Formula  Space group  System  Functional  Formation energy [eV atom⁻¹]  experiment
La2NiIrO6  P21/c  -  r2SCAN+U  -2.49  -
Al₂InAuPd₂Ti₃Li₂  P3m1  -  B3LYP  -0.60  -
manganese gallium sulfide  I4̄  -  r2SCAN  -0.92  -
B₂P₂O₇F₂  P3  -  r2SCAN  -2.53  -
PrBaKTeS₂  Cmcm  -  r2SCAN+rVV10  -1.97  -
FeSeS  Pbca  -  r2SCAN+rVV10  -0.40  -
TaSc₂B₆  P6/mmm  -  r2SCAN  -0.93  -
TeSe₂O₆  P2₁  -  r2SCAN+rVV10  -0.87  -
zirconium titanate  P2/c  -  r2SCAN  -3.48  ZrTiO4 (alloy, Pbcn): formation enthalpy = -2024 kJ/mol (298 K, oxide-melt solution calorimetry)
Be₃FeMo₂Ta₆  P3̄m1  -  r2SCAN  0.03  -
MoAc₂SrO₆  P2₁/c  -  r2SCAN  -3.05  -
InTa₆Sb  Pm3̄  -  PBEsol  -0.03  -
MoTaN  P4/nmm  -  r2SCAN  -0.88  -
IrLa₂Si₃  P6/mmm  -  r2SCAN  -0.99  -
Pt₂Te₃  R3̄m  -  r2SCAN+rVV10  -0.41  -
Pd17Ga5Th10O18  I4/mmm  -  r2SCAN  -2.49  -
ZnYCsTe₃  Cmcm  -  r2SCAN  -1.32  -
In₂NaKO₄  R3̄m  -  r2SCAN  -1.85  -
ScGaTeO6  P42nm  -  r2SCAN  -2.16  -
Si₃B₂C₆  R3̄c  -  HSE06  0.32  -
WInO₄  Pmn2₁  treated as non-magnetic  r2SCAN  -2.03  -
Cs7B12H12  R-3m  -  r2SCAN  -0.34  -
BeLi₂SiS₄  I4̄2m  -  HSE06  -1.14  -
MgSb₂S₄  Pnma  -  r2SCAN+rVV10  -0.71  -
bismuth indate  Pna2₁  -  HSEsol  -1.41  -
ScNaB₄  P6/mmm  -  r2SCAN  -0.30  -
WNb₂La₂SrO₁₂  C2/c  -  r2SCAN  -3.22  -
HfAlTe  P4/nmm  -  r2SCAN+D4  -0.55  -
SnAu₂S₂  P2₁/c  -  r2SCAN  -0.14  -
beta-PbO  Pbcm  -  r2SCAN  -1.23  formation enthalpy = -51.72 kcal/mol (yellow, 298 K)
W₂V₂O₁₁  P1̄  -  r2SCAN+U  -2.23  -
Hg3Zn5Se8  P-4  -  r2SCAN+rVV10  -0.59  -